DFT results

Within LDA (VWN), beta-InSe is found to have a theoretical band gap of 0.22 eV. As measured, it has a band gap of 1.34 eV (as the energy of the lowest free exciton, at 17 K, by optical absorption, on a single crystal).
Mg2Al6N (Fm-3m) was studied in HSE, where its theoretical band gap equals 0.00 eV.